Relaxed structures from a DFT study of N on O's site in Nb2O5 (C2/c)

They can include metastable forms and reference structures, such as a clean host or a free molecule. Learned potentials proposed many of the starting structures, and made any amorphous part.

A periodic cell (NNb20O49, charge +1), relaxed in r2SCAN with forces of up to 0.75 eV/Å left:
70
Lattice="6.3972 -7.3394 0.0298 -7.8231 -2.4465 5.3619 -4.9713 -7.3394 -5.4214" pbc="T T T"
Nb -0.741 -13.526 -4.095
Nb -3.58 -11.077 -4.072
O -5.338 -6.928 -4.132
Nb -3.595 -6.187 -4.032
O -1.752 -15.055 -3.399
O -1.69 -10.147 -3.392
O -4.236 -9.554 -2.879
O 2.088 -12.041 -2.8
O -0.693 -12.516 -2.593
O -7.09 -10.055 -2.547
O -0.699 -7.601 -2.51
O -3.19 -11.885 -2.033
O 3.152 -9.48 -2.037
O -3.214 -7.016 -2.047
Nb -1.415 -10.903 -1.508
Nb -4.254 -13.404 -1.353
O -6.029 -12.677 -1.358
O 0.353 -10.162 -1.449
Nb -7.831 -8.504 -1.402
Nb -4.273 -8.527 -1.36
O -6.037 -7.793 -1.427
Nb 2.12 -6.076 -1.359
Nb 2.117 -10.949 -1.327
Nb -1.434 -6.108 -1.32
O 0.323 -5.339 -1.328
O -2.379 -14.254 -0.681
O -8.846 -11.856 -0.701
O -2.448 -9.508 -0.659
O 3.922 -7.006 -0.705
O -2.667 -4.687 -0.616
O -4.994 -10.038 -0.198
O 1.406 -7.614 -0.166
O -4.909 -14.89 -0.125
N -5.715 -5.031 -0.052
O 1.416 -2.707 -0.144
O -0.62 -12.023 -0.021
O -7.816 -14.419 0.123
O -1.461 -2.252 0.103
O -7.806 -9.475 0.155
O -1.371 -7.104 0.191
O -3.751 -12.475 0.611
O -3.905 -7.65 0.596
O -10.327 -10.131 0.679
O 2.447 -5.26 0.683
O -3.979 -2.823 0.675
O -6.731 -11.79 1.279
Nb -4.958 -11.05 1.317
Nb -8.497 -11.006 1.296
Nb -8.528 -6.259 1.326
O -0.382 -4.465 1.319
Nb -2.158 -3.695 1.346
O -0.375 -9.344 1.378
Nb -2.154 -8.594 1.357
Nb 1.401 -8.604 1.361
O -6.745 -6.917 1.402
Nb -4.953 -6.125 1.351
O -3.191 -10.12 2.018
O -9.557 -7.674 2.036
O -3.192 -5.235 2.012
O -5.708 -9.54 2.486
O 0.712 -7.074 2.553
O -5.7 -4.612 2.567
O -8.488 -5.085 2.743
O -2.142 -7.583 2.869
O -4.688 -6.978 3.368
O -4.645 -2.066 3.391
Nb -2.832 -10.968 3.998
Nb -2.858 -6.056 4.046
O -1.081 -10.212 4.092
Nb -5.683 -3.605 4.06

A periodic cell (NNb20O49, charge +3), relaxed in r2SCAN with forces of up to 0.91 eV/Å left:
70
Lattice="6.3972 -7.3394 0.0298 -7.8231 -2.4465 5.3619 -4.9713 -7.3394 -5.4214" pbc="T T T"
Nb -0.737 -13.484 -4.078
Nb -3.649 -11.096 -4.125
O -5.355 -6.919 -4.132
Nb -3.604 -6.193 -4.057
O -1.694 -10.098 -3.495
O -1.751 -15.051 -3.409
O -4.241 -9.555 -2.921
O 2.066 -12.055 -2.779
O -7.103 -10.052 -2.561
O -0.716 -12.521 -2.518
O -0.707 -7.6 -2.522
O -3.189 -11.852 -2.062
O 3.172 -9.446 -2.061
O -3.214 -7.028 -2.047
Nb -1.425 -10.756 -1.737
Nb -7.787 -8.45 -1.465
Nb -4.202 -13.392 -1.367
Nb 2.162 -10.906 -1.367
O 0.343 -10.168 -1.446
Nb -4.261 -8.549 -1.397
O -6.009 -7.739 -1.432
O -5.987 -12.649 -1.33
Nb 2.064 -6.208 -1.268
Nb -1.456 -6.118 -1.304
O 0.318 -5.368 -1.323
O -2.345 -14.216 -0.7
O -8.825 -11.843 -0.733
O -2.424 -9.496 -0.665
O 3.925 -7.003 -0.669
O -2.662 -4.665 -0.639
O -4.985 -10.032 -0.225
O 1.379 -7.69 -0.16
O 1.404 -2.729 -0.199
O -4.894 -14.874 -0.123
O -0.501 -12.069 0.024
N -5.704 -4.919 0.014
O -7.773 -9.402 0.137
O -1.5 -2.256 0.112
O -7.809 -14.391 0.17
O -1.402 -7.116 0.21
O -3.733 -12.476 0.616
O -10.328 -10.124 0.639
O -3.954 -7.665 0.628
O 2.427 -5.273 0.708
O -4.041 -2.888 0.679
Nb -8.448 -10.881 1.216
O -6.723 -11.763 1.277
Nb -4.948 -11.026 1.301
O -6.741 -6.929 1.34
O -0.428 -4.493 1.287
Nb -2.208 -3.726 1.347
O -0.373 -9.396 1.406
Nb 1.389 -8.65 1.425
Nb -2.128 -8.609 1.377
Nb -8.592 -6.263 1.351
Nb -4.963 -6.374 1.642
O -3.182 -10.121 2.018
O -3.212 -5.281 2.022
O -9.584 -7.683 2.05
O -5.692 -9.514 2.48
O 0.705 -7.075 2.546
O -5.68 -4.616 2.507
O -8.481 -5.106 2.756
O -2.173 -7.589 2.891
O -4.642 -2.064 3.386
O -4.726 -6.996 3.469
Nb -2.82 -10.958 4.028
Nb -5.672 -3.628 4.038
O -1.064 -10.222 4.088
Nb -2.78 -6.032 4.085

A periodic cell (NNb20O49, charge +3, atomic moments summing to 1.5 μB), relaxed in r2SCAN with forces of up to 0.81 eV/Å left:
70
Lattice="6.3972 -7.3394 0.0298 -7.8231 -2.4465 5.3619 -4.9713 -7.3394 -5.4214" pbc="T T T"
Nb -0.735 -13.49 -4.088
Nb -3.636 -11.096 -4.114
O -5.35 -6.921 -4.132
Nb -3.608 -6.177 -4.051
O -1.693 -10.099 -3.467
O -1.75 -15.049 -3.406
O -4.237 -9.551 -2.915
O 2.091 -12.029 -2.784
O -0.694 -12.5 -2.554
O -7.096 -10.052 -2.559
O -0.7 -7.605 -2.51
O -3.174 -11.859 -2.056
O 3.179 -9.451 -2.075
O -3.21 -7.013 -2.048
Nb -1.41 -10.765 -1.711
Nb -7.78 -8.451 -1.466
Nb -4.194 -13.399 -1.37
Nb 2.207 -10.874 -1.369
O 0.365 -10.193 -1.405
Nb -4.25 -8.534 -1.4
O -6.009 -7.746 -1.433
O -5.978 -12.642 -1.329
Nb 2.066 -6.226 -1.269
Nb -1.444 -6.114 -1.307
O 0.329 -5.366 -1.32
O -2.36 -14.239 -0.698
O -8.826 -11.849 -0.723
O -2.426 -9.483 -0.674
O 3.929 -7.009 -0.681
O -2.654 -4.659 -0.64
O -4.987 -10.025 -0.236
O 1.382 -7.698 -0.164
O 1.404 -2.72 -0.181
O -4.899 -14.876 -0.13
N -5.883 -5.04 -0.028
O -7.804 -14.4 0.146
O -0.679 -12.062 0.056
O -7.772 -9.409 0.138
O -1.494 -2.249 0.102
O -1.398 -7.109 0.207
O -3.745 -12.479 0.616
O -3.956 -7.651 0.638
O -10.323 -10.117 0.65
O 2.435 -5.27 0.691
O -4.03 -2.885 0.67
Nb -8.45 -10.879 1.223
O -6.725 -11.766 1.28
Nb -4.951 -11.023 1.279
Nb -8.59 -6.256 1.345
O -0.418 -4.488 1.29
Nb -2.197 -3.716 1.343
O -0.379 -9.38 1.404
Nb 1.385 -8.66 1.426
Nb -2.14 -8.601 1.371
O -6.751 -6.947 1.386
Nb -4.975 -6.346 1.648
O -3.183 -10.121 2.02
O -9.572 -7.679 2.045
O -3.217 -5.264 2.023
O -5.696 -9.536 2.483
O 0.711 -7.075 2.538
O -5.697 -4.631 2.538
O -8.486 -5.104 2.762
O -2.155 -7.579 2.883
O -4.702 -7.02 3.424
O -4.636 -2.074 3.375
Nb -2.786 -10.946 4.021
O -1.047 -10.199 4.1
Nb -2.765 -6.028 4.074
Nb -5.658 -3.624 4.056

A periodic cell (NNb20O49, atomic moments summing to 0.7 μB), relaxed in r2SCAN with forces of up to 0.38 eV/Å left:
70
Lattice="6.3972 -7.3394 0.0298 -7.8231 -2.4465 5.3619 -4.9713 -7.3394 -5.4214" pbc="T T T"
Nb -3.547 -11.052 -4.075
O -5.323 -6.9 -4.08
Nb -3.544 -6.161 -4.079
Nb -0.71 -13.501 -4.044
O -1.738 -15.036 -3.392
O -1.739 -10.147 -3.402
O 2.144 -11.941 -2.928
O -4.259 -9.519 -2.897
O -7.108 -10.064 -2.553
O -0.701 -12.505 -2.519
O -0.708 -7.617 -2.523
O -3.226 -11.874 -2.023
O 3.201 -9.396 -2.003
O -3.23 -6.982 -2.037
Nb -4.245 -13.423 -1.378
O -6.025 -12.681 -1.355
Nb 2.128 -10.95 -1.391
Nb -7.82 -8.526 -1.382
Nb -4.248 -8.516 -1.377
O -6.037 -7.802 -1.389
Nb -1.417 -6.091 -1.362
Nb -1.442 -10.979 -1.347
O 0.348 -10.239 -1.339
Nb 2.146 -6.079 -1.328
O 0.357 -5.34 -1.348
O -2.447 -14.32 -0.706
O -8.837 -11.874 -0.728
O -2.443 -9.428 -0.703
O 3.952 -6.983 -0.662
O -2.5 -4.569 -0.702
O -4.963 -14.968 -0.226
O -4.965 -10.052 -0.205
O 1.424 -7.62 -0.182
N -4.898 -5.174 -0.229
O 1.431 -2.729 -0.186
O -7.815 -9.513 0.149
O -7.814 -14.405 0.163
O -1.402 -11.959 0.187
O -1.41 -7.073 0.17
O -1.405 -2.191 0.173
O -10.337 -10.153 0.637
O -3.936 -12.586 0.672
O -3.92 -7.697 0.676
O 2.449 -5.259 0.715
O -3.923 -2.784 0.659
O -6.744 -11.775 1.332
Nb -8.539 -11.064 1.307
Nb -4.959 -11.043 1.325
O -0.34 -9.346 1.349
O -6.769 -6.901 1.3
Nb -8.551 -6.163 1.319
O -0.364 -4.437 1.338
Nb -2.119 -8.613 1.354
Nb 1.443 -8.609 1.35
Nb -4.979 -6.204 1.364
Nb -2.163 -3.732 1.35
O -3.152 -10.139 1.987
O -9.559 -7.707 1.964
O -3.148 -5.264 2.028
O -5.679 -9.502 2.493
O 0.71 -7.061 2.509
O -5.688 -4.633 2.488
O -8.52 -5.172 2.845
O -2.117 -7.613 2.878
O -4.641 -6.994 3.408
O -4.653 -2.089 3.363
O -1.057 -10.239 4.03
Nb -5.679 -3.624 4.013
Nb -2.853 -10.976 4.052
Nb -2.835 -6.073 4.053

A periodic cell (NNb20O49, charge +2, atomic moments summing to 0.8 μB), relaxed in r2SCAN with forces of up to 0.93 eV/Å left:
70
Lattice="6.3972 -7.3394 0.0298 -7.8231 -2.4465 5.3619 -4.9713 -7.3394 -5.4214" pbc="T T T"
Nb -0.736 -13.512 -4.09
Nb -3.608 -11.089 -4.097
O -5.341 -6.925 -4.132
Nb -3.595 -6.188 -4.042
O -1.75 -15.056 -3.405
O -1.689 -10.132 -3.42
O -4.242 -9.556 -2.899
O 2.079 -12.047 -2.787
O -0.7 -12.521 -2.567
O -7.092 -10.051 -2.552
O -0.702 -7.599 -2.516
O -3.191 -11.874 -2.04
O 3.157 -9.465 -2.044
O -3.215 -7.023 -2.043
Nb -1.417 -10.837 -1.605
Nb -4.233 -13.401 -1.36
O 0.344 -10.157 -1.435
Nb -7.814 -8.483 -1.424
Nb -4.273 -8.54 -1.382
O -6.024 -7.764 -1.425
O -6.014 -12.666 -1.347
Nb 2.136 -10.932 -1.342
Nb -1.446 -6.109 -1.314
Nb 2.099 -6.125 -1.328
O 0.32 -5.354 -1.326
O -2.37 -14.246 -0.691
O -8.839 -11.852 -0.713
O -2.435 -9.502 -0.659
O 3.922 -7.002 -0.695
O -2.662 -4.672 -0.63
O -4.987 -10.034 -0.208
O 1.397 -7.64 -0.166
O 1.413 -2.715 -0.164
O -4.906 -14.885 -0.125
O -0.595 -12.05 0.008
N -5.733 -4.978 -0.026
O -7.816 -14.409 0.138
O -7.788 -9.449 0.149
O -1.474 -2.249 0.109
O -1.395 -7.112 0.197
O -3.745 -12.479 0.614
O -3.936 -7.65 0.62
O -10.325 -10.129 0.665
O 2.442 -5.264 0.69
O -4 -2.85 0.676
O -6.726 -11.782 1.282
Nb -8.474 -10.953 1.263
Nb -4.951 -11.043 1.309
Nb -8.55 -6.252 1.332
O -0.4 -4.477 1.301
Nb -2.177 -3.703 1.346
O -0.367 -9.366 1.397
Nb -2.129 -8.607 1.369
Nb 1.405 -8.617 1.382
O -6.739 -6.936 1.373
Nb -4.954 -6.24 1.477
O -3.186 -10.122 2.015
O -9.565 -7.674 2.038
O -3.2 -5.253 2.011
O -5.703 -9.532 2.482
O 0.709 -7.075 2.547
O -5.69 -4.612 2.546
O -8.487 -5.097 2.751
O -2.157 -7.587 2.877
O -4.714 -6.975 3.389
O -4.64 -2.064 3.39
Nb -2.826 -10.962 4.011
O -1.074 -10.215 4.089
Nb -2.825 -6.045 4.061
Nb -5.677 -3.609 4.052

A periodic cell (NNb20O49, charge +5), relaxed in r2SCAN with forces of up to 0.68 eV/Å left:
70
Lattice="6.3972 -7.3394 0.0298 -7.8231 -2.4465 5.3619 -4.9713 -7.3394 -5.4214" pbc="T T T"
Nb -3.546 -11.013 -4.053
O -5.281 -6.938 -4.061
Nb -0.644 -13.562 -4.014
Nb -3.601 -5.958 -4.026
O -1.762 -15.061 -3.414
O -1.724 -10.141 -3.432
O -4.297 -9.486 -3.053
O 2.089 -11.907 -2.823
O -7.069 -9.99 -2.618
O -0.702 -12.53 -2.519
O -0.692 -7.573 -2.514
O -3.258 -11.875 -2.094
O 3.157 -9.27 -2.081
O -3.204 -6.946 -2.076
Nb -4.28 -13.431 -1.48
Nb -4.202 -8.488 -1.512
O -6.088 -12.716 -1.416
Nb -1.411 -10.977 -1.411
Nb 2.252 -10.736 -1.371
Nb -7.765 -8.491 -1.383
O -5.999 -7.765 -1.385
Nb -1.429 -6.019 -1.418
O 0.395 -5.357 -1.392
O 0.393 -10.345 -1.268
Nb 2.01 -6.295 -0.923
O -2.517 -14.338 -0.789
O -2.453 -9.402 -0.769
O -8.838 -11.896 -0.675
O 3.961 -6.971 -0.7
O -2.568 -4.535 -0.697
O -5.006 -14.941 -0.263
O -5.003 -9.972 -0.254
O 1.42 -2.799 -0.284
O 1.34 -7.853 -0.228
O -1.482 -11.923 0.15
O -7.823 -9.534 0.126
O -1.381 -7.036 0.123
O -1.397 -2.089 0.079
O -7.818 -14.443 0.17
O -3.895 -7.674 0.507
O -3.997 -12.584 0.568
O -3.961 -2.84 0.612
O -10.363 -10.111 0.659
O 2.421 -5.329 0.721
O -6.907 -6.919 1.072
Nb -4.901 -11.029 1.213
Nb -2.025 -8.549 1.208
Nb -8.628 -6.073 1.225
Nb -1.997 -3.512 1.208
Nb -8.437 -11.051 1.348
O -0.344 -4.471 1.287
O -6.679 -11.751 1.407
O -0.342 -9.437 1.361
Nb 1.412 -8.72 1.539
N -4.632 -4.932 1.531
Nb -5.308 -7.574 1.715
O -3.172 -10.073 1.942
O -9.583 -7.656 1.951
O -3.388 -5.005 2.06
O -5.515 -4.599 2.327
O -5.687 -9.302 2.413
O 0.634 -7.088 2.399
O -2.248 -7.538 2.736
O -8.574 -5.13 2.792
O -4.645 -2.182 3.323
O -4.772 -6.997 3.426
Nb -2.747 -10.834 3.887
O -0.958 -10.234 3.934
Nb -2.86 -6.131 4.07
Nb -5.61 -3.571 4.389

A periodic cell (NNb20O49, charge +4, atomic moments summing to 0.8 μB), relaxed in r2SCAN with forces of up to 0.57 eV/Å left:
70
Lattice="6.3972 -7.3394 0.0298 -7.8231 -2.4465 5.3619 -4.9713 -7.3394 -5.4214" pbc="T T T"
Nb -3.543 -11.037 -4.095
O -5.283 -6.935 -4.077
Nb -3.578 -6.01 -4.062
Nb -0.651 -13.551 -4.023
O -1.752 -15.059 -3.424
O -1.72 -10.145 -3.438
O -4.281 -9.491 -3.081
O 2.109 -11.931 -2.831
O -7.064 -9.976 -2.601
O -0.707 -12.543 -2.51
O -0.698 -7.57 -2.525
O -3.253 -11.867 -2.092
O 3.146 -9.272 -2.077
O -3.202 -6.965 -2.089
Nb -4.287 -13.415 -1.494
Nb -4.215 -8.514 -1.537
O -6.095 -12.706 -1.446
Nb -1.415 -10.982 -1.409
Nb 2.255 -10.765 -1.388
Nb -7.777 -8.458 -1.365
O -5.986 -7.753 -1.405
Nb -1.445 -6.042 -1.402
O 0.374 -5.353 -1.356
O 0.399 -10.363 -1.271
Nb 2.028 -6.264 -1.017
O -2.525 -14.305 -0.786
O -2.441 -9.409 -0.772
O -8.828 -11.886 -0.694
O 3.98 -6.976 -0.688
O -2.593 -4.568 -0.693
O -5.007 -14.923 -0.261
O -4.992 -10.017 -0.315
O 1.431 -2.776 -0.276
O 1.39 -7.828 -0.23
O -7.807 -9.512 0.125
O -1.395 -7.05 0.134
O -1.447 -2.139 0.088
O -7.794 -14.426 0.201
O -1.473 -11.919 0.159
O -3.9 -7.724 0.485
O -4.015 -12.554 0.59
O -10.34 -10.111 0.601
O -3.98 -2.876 0.624
O 2.435 -5.329 0.702
O -6.944 -6.946 1.049
Nb -4.918 -10.97 1.219
Nb -2.037 -8.585 1.23
Nb -8.666 -6.058 1.234
Nb -8.475 -11.042 1.325
O -0.356 -4.461 1.289
Nb -2.056 -3.574 1.276
O -6.692 -11.698 1.411
O -0.33 -9.413 1.371
Nb 1.444 -8.72 1.497
Nb -5.263 -7.35 1.681
N -4.666 -5.219 1.701
O -3.158 -10.105 1.94
O -9.588 -7.654 1.949
O -3.353 -5.043 2.067
O -5.607 -9.181 2.382
O 0.647 -7.075 2.399
O -5.508 -4.508 2.393
O -2.272 -7.565 2.746
O -8.565 -5.145 2.809
O -4.623 -2.086 3.359
O -4.761 -7.002 3.524
Nb -2.773 -10.873 3.942
O -0.984 -10.225 3.97
Nb -2.865 -6.13 4.087
Nb -5.617 -3.569 4.253

A periodic cell (NNb20O49, charge +7), relaxed in r2SCAN with forces of up to 0.84 eV/Å left:
70
Lattice="6.3972 -7.3394 0.0298 -7.8231 -2.4465 5.3619 -4.9713 -7.3394 -5.4214" pbc="T T T"
O -5.271 -6.933 -4.086
Nb -3.574 -6.016 -4.101
Nb -0.646 -13.583 -3.99
Nb -3.438 -10.997 -4.038
O -1.785 -15.094 -3.402
O -1.688 -10.144 -3.441
O 2.045 -11.878 -2.964
O -4.286 -9.518 -2.994
O -7.094 -10.044 -2.644
O -0.707 -12.526 -2.51
O -0.697 -7.586 -2.549
O -3.236 -11.853 -2.057
O 3.179 -9.33 -2.116
O -3.228 -6.921 -2.11
Nb 2.284 -10.859 -1.501
Nb -4.202 -8.438 -1.503
O -6.032 -7.758 -1.46
Nb -1.391 -6.02 -1.472
Nb -4.322 -13.303 -1.381
O -6.128 -12.701 -1.395
Nb -1.363 -10.962 -1.392
Nb -7.789 -8.486 -1.431
O 0.396 -5.385 -1.338
O 0.461 -10.398 -1.207
Nb 2.028 -6.366 -0.91
O -2.511 -14.331 -0.786
O -8.88 -11.945 -0.806
O -2.502 -9.424 -0.757
O 3.98 -6.969 -0.673
O -2.582 -4.516 -0.675
O -4.996 -14.934 -0.297
O 1.392 -2.813 -0.285
O 1.511 -8.011 -0.166
O -7.855 -9.555 0.093
O -5.114 -9.613 0.09
O -1.327 -7.034 0.079
O -1.495 -2.072 0.057
O -7.829 -14.454 0.186
O -1.456 -11.924 0.152
O -3.842 -7.481 0.491
O -3.981 -12.525 0.55
O -10.371 -10.151 0.643
O 2.441 -5.341 0.732
O -4.212 -3.282 0.908
Nb -2.046 -8.502 1.15
O -6.839 -6.924 1.128
Nb -8.559 -6.086 1.207
Nb -1.816 -3.526 1.185
Nb -8.415 -11.035 1.297
Nb -4.935 -11.039 1.292
O -0.392 -9.423 1.346
O -0.246 -4.502 1.34
O -6.684 -11.803 1.357
Nb -5.319 -7.862 1.589
Nb 1.246 -8.503 1.69
N -4.422 -4.323 1.674
O -9.601 -7.633 1.942
O -3.37 -5.008 1.913
O -3.225 -9.999 1.988
O -5.503 -4.535 2.178
O 0.534 -6.966 2.404
O -5.798 -9.495 2.563
O -2.188 -7.519 2.72
O -8.547 -5.106 2.756
O -4.745 -7.189 3.285
O -4.691 -2.167 3.323
Nb -2.747 -10.804 3.839
O -0.968 -10.223 3.939
Nb -2.902 -6.24 4.05
Nb -5.642 -3.611 4.383

A periodic cell (NNb20O49, charge +6, atomic moments summing to 0.8 μB), relaxed in r2SCAN with forces of up to 0.44 eV/Å left:
70
Lattice="6.3972 -7.3394 0.0298 -7.8231 -2.4465 5.3619 -4.9713 -7.3394 -5.4214" pbc="T T T"
O -5.267 -6.917 -4.079
Nb -3.536 -6.048 -4.116
Nb -0.634 -13.558 -4.018
Nb -3.462 -10.989 -4.047
O -1.757 -15.068 -3.407
O -1.718 -10.132 -3.442
O -4.301 -9.511 -2.99
O 2.084 -11.928 -2.882
O -7.045 -9.989 -2.599
O -0.706 -7.581 -2.574
O -0.706 -12.506 -2.531
O -3.244 -11.857 -2.067
O 3.159 -9.343 -2.118
O -3.203 -6.95 -2.118
Nb -4.194 -8.448 -1.492
Nb -4.317 -13.32 -1.407
O -6.126 -12.693 -1.424
Nb -1.368 -10.964 -1.401
Nb 2.28 -10.865 -1.44
Nb -7.774 -8.452 -1.413
O -6.005 -7.724 -1.406
Nb -1.41 -6.035 -1.436
O 0.388 -5.38 -1.336
O 0.442 -10.38 -1.236
Nb 2.016 -6.336 -0.926
O -2.512 -14.305 -0.782
O -8.876 -11.931 -0.768
O -2.505 -9.434 -0.752
O 3.976 -6.97 -0.666
O -2.565 -4.557 -0.674
O -5.008 -14.906 -0.275
O 1.382 -2.804 -0.291
O 1.521 -7.99 -0.178
O -7.844 -14.444 0.133
O -1.453 -11.924 0.146
O -5.102 -9.622 0.096
O -7.826 -9.51 0.108
O -1.31 -7.078 0.076
O -1.574 -2.12 0.066
O -3.985 -12.52 0.548
O -3.818 -7.495 0.5
O -10.352 -10.136 0.563
O 2.432 -5.319 0.719
O -4.181 -3.242 0.875
O -6.844 -6.912 1.148
Nb -2.045 -8.545 1.187
Nb -8.566 -6.077 1.22
O -6.713 -11.789 1.313
Nb -4.961 -11.062 1.3
Nb -8.461 -11.018 1.266
O -0.267 -4.495 1.346
Nb -1.882 -3.561 1.264
O -0.367 -9.429 1.359
N -4.481 -4.445 1.524
Nb -5.322 -7.871 1.559
Nb 1.304 -8.561 1.661
O -9.592 -7.631 1.933
O -3.224 -10.011 2.004
O -3.329 -4.991 1.97
O -5.504 -4.467 2.277
O 0.579 -7.013 2.414
O -5.802 -9.494 2.556
O -2.163 -7.52 2.716
O -8.55 -5.102 2.769
O -4.742 -7.208 3.266
O -4.652 -2.129 3.35
Nb -2.776 -10.832 3.888
O -1.003 -10.213 3.99
Nb -2.91 -6.193 4.006
Nb -5.655 -3.647 4.25

A periodic cell (NNb20O49, charge -1), relaxed in r2SCAN with forces of up to 0.12 eV/Å left:
70
Lattice="6.3972 -7.3394 0.0298 -7.8231 -2.4465 5.3619 -4.9713 -7.3394 -5.4214" pbc="T T T"
Nb -0.739 -13.496 -4.062
Nb -3.556 -11.033 -4.058
O -5.344 -6.883 -4.113
Nb -3.552 -6.201 -4.023
O -1.742 -15.039 -3.396
O -1.732 -10.15 -3.406
O 2.128 -11.941 -2.877
O -4.265 -9.532 -2.913
O -7.104 -10.059 -2.561
O -0.701 -12.507 -2.531
O -0.669 -7.628 -2.527
N -3.213 -6.965 -2.053
O -3.225 -11.889 -2.021
O 3.174 -9.425 -1.974
O -6.04 -12.686 -1.383
Nb -1.441 -10.975 -1.357
Nb -7.806 -8.515 -1.385
Nb -4.219 -8.47 -1.4
O -6.04 -7.788 -1.388
Nb -1.507 -6.112 -1.357
O 0.349 -5.352 -1.407
Nb -4.261 -13.439 -1.345
Nb 2.137 -10.954 -1.348
O 0.35 -10.239 -1.348
Nb 2.1 -6.05 -1.345
O -2.421 -14.31 -0.711
O -8.841 -11.873 -0.747
O -2.451 -9.434 -0.695
O 3.95 -6.979 -0.674
O -2.452 -4.514 -0.694
O -4.929 -14.937 -0.175
O -4.983 -10.07 -0.202
O 1.422 -7.613 -0.175
O -4.963 -5.169 -0.21
O 1.43 -2.734 -0.188
O -7.822 -14.393 0.148
O -7.815 -9.513 0.144
O -1.404 -11.948 0.177
O -1.411 -7.058 0.207
O -1.417 -2.16 0.19
O -10.338 -10.162 0.629
O -3.924 -12.577 0.674
O -3.953 -7.711 0.683
O 2.444 -5.256 0.696
O -3.95 -2.805 0.679
O -6.746 -11.797 1.31
Nb -8.524 -11.058 1.31
Nb -4.967 -11.033 1.319
O -0.357 -9.344 1.347
Nb -2.143 -8.609 1.341
O -6.746 -6.883 1.302
Nb -8.541 -6.155 1.322
Nb -4.969 -6.16 1.321
O -0.359 -4.455 1.326
Nb -2.14 -3.72 1.332
Nb 1.423 -8.603 1.355
O -9.542 -7.678 1.94
O -3.155 -10.146 2.002
O -3.16 -5.256 1.991
O -5.682 -9.52 2.498
O 0.708 -7.08 2.531
O -5.684 -4.621 2.489
O -8.52 -5.154 2.847
O -2.13 -7.621 2.875
O -4.658 -6.977 3.363
O -4.656 -2.089 3.364
Nb -2.856 -10.958 4.048
O -1.062 -10.236 4.047
Nb -2.855 -6.077 4.033
Nb -5.675 -3.62 4.017

A periodic cell (NNb20O49, charge +1), relaxed in r2SCAN with forces of up to 0.18 eV/Å left:
70
Lattice="6.3972 -7.3394 0.0298 -7.8231 -2.4465 5.3619 -4.9713 -7.3394 -5.4214" pbc="T T T"
Nb -3.562 -11.073 -4.114
Nb -3.529 -6.124 -4.082
Nb -0.702 -13.518 -4.045
O -5.301 -6.884 -4.042
O -1.725 -15.037 -3.379
O -1.741 -10.188 -3.444
O -4.281 -9.575 -2.905
O 2.162 -12.053 -2.771
O -0.691 -12.513 -2.523
O -7.087 -10.048 -2.481
O -1.434 -7.705 -2.483
N -2.787 -7.265 -2.213
O -3.226 -11.869 -2.043
O 3.162 -9.436 -1.996
Nb -4.251 -13.396 -1.377
O -6.041 -12.659 -1.36
Nb -1.439 -10.995 -1.367
O 0.337 -10.209 -1.371
Nb -4.241 -8.573 -1.389
O -5.997 -7.774 -1.364
O 0.398 -5.388 -1.445
Nb 2.099 -10.935 -1.312
Nb -7.803 -8.498 -1.337
Nb 2.182 -6.079 -1.346
Nb -1.424 -5.96 -1.238
O -2.434 -14.289 -0.71
O -8.837 -11.858 -0.689
O -2.443 -9.451 -0.674
O 3.969 -6.98 -0.667
O -2.473 -4.487 -0.649
O -4.953 -14.93 -0.23
O -4.948 -10.09 -0.236
O 1.439 -7.626 -0.187
O -4.983 -5.145 -0.191
O 1.428 -2.722 -0.208
O -7.806 -14.398 0.15
O -1.423 -11.942 0.182
O -7.835 -9.438 0.235
O -1.367 -7.032 0.23
O -1.427 -2.145 0.213
O -10.38 -10.132 0.548
O -3.909 -7.673 0.631
O -3.957 -12.587 0.686
O 2.458 -5.266 0.698
O -3.946 -2.803 0.682
Nb -8.62 -11.129 1.155
Nb -4.953 -11.041 1.323
Nb -2.128 -8.619 1.317
O -6.741 -6.887 1.302
Nb -8.523 -6.159 1.32
Nb -4.964 -6.158 1.325
O -0.383 -4.453 1.285
O -6.824 -11.653 1.441
O -0.344 -9.334 1.354
Nb 1.435 -8.58 1.365
Nb -2.154 -3.677 1.398
O -3.179 -10.138 1.982
O -9.546 -7.664 1.97
O -3.159 -5.232 2.017
O -5.653 -9.501 2.479
O 0.711 -7.05 2.515
O -5.675 -4.625 2.487
O -2.118 -7.624 2.873
O -8.516 -5.162 2.852
O -4.643 -6.969 3.362
O -4.634 -2.081 3.379
Nb -2.868 -10.995 4.044
O -1.099 -10.206 4.003
Nb -2.818 -6.132 4.007
Nb -5.731 -3.584 3.986
